DFT results

| crystal | space group | functional | E_form [eV atom⁻¹] | experiment |
|---|---|---|---|---|
| PtAgTlH6 (platinum silver thallium hydride) | No. 149 | r²SCAN | 0.01 | - |
| Tl2S5 (thallium sulfide) | No. 19 | r2SCAN+rVV10 | -0.20 | - |
| TiAuGaAl intermetallic | No. 47 | r²SCAN | -0.48 | - |
| Sr2RuO4 (strontium ruthenium oxide) | No. 142 | r²SCAN | -2.36 | - |
| Sr5CaBi4 intermetallic | No. 12 | r2SCAN+rVV10 | -1.02 | - |
| ThSn2 intermetallic | No. 63 | r²SCAN | -0.58 | - |
| Zr4Ge2CN | No. 164 | r²SCAN | -1.09 | - |
| C11H8AgN5O3 | No. 2 | r2SCAN+rVV10 | 0.00 | - |
| Li3US4 | I4/mmm | r²SCAN | -1.58 | - |
| MoNi12Ge3 (molybdenum nickel germanide) | No. 123 | r²SCAN | -0.17 | - |
| TlCaSeCl | No. 160 | r2SCAN+rVV10 | -1.78 | - |
| Rh4Zn5Ge (rhodium zinc germanide) | No. 12 | r²SCAN | -0.43 | - |
| Na2ScSbS4 | No. 74 | r²SCAN | -1.38 | - |
| TlLaIn2Cl6 (thallium lanthanum indium chloride) | No. 146 | r2SCAN+rVV10 | -1.72 | - |
| PtSb2 (platinum antimonide) | No. 58 | r²SCAN | -0.52 | PtSb2 (Pa-3): formation enthalpy = -159.6 kJ/mol (powder, high-temperature direct synthesis calorimetry) |
| DyCuSi (dysprosium copper silicide) | No. 194 | r²SCAN | -0.74 | - |
| Tl3PaTe4 (thallium protactinium telluride) | No. 65 | r2SCAN+rVV10 | -0.62 | - |
| P2Br4 | No. 2 | r2SCAN+rVV10 | -0.34 | - |
| MnWO4 | P2/c | r2SCAN+U | -2.25 | formation enthalpy = -1305 kJ/mol, or -2.254 eV/atom (monoclinic, 298 K) |
| Tl5PS4Br2 | Amm2 | r2SCAN+rVV10 | -0.61 | - |
| K2BaUSe4 (potassium barium uranium selenide) | No. 10 | r2SCAN+rVV10 | -1.77 | - |
| BiAlS | C2/m | r2SCAN+rVV10 | -0.63 | - |
| C12H11IN2S | No. 9 | r2SCAN+rVV10 | 0.00 | - |
| SrCaCu2As2 | P-3m1 | r²SCAN | -0.94 | - |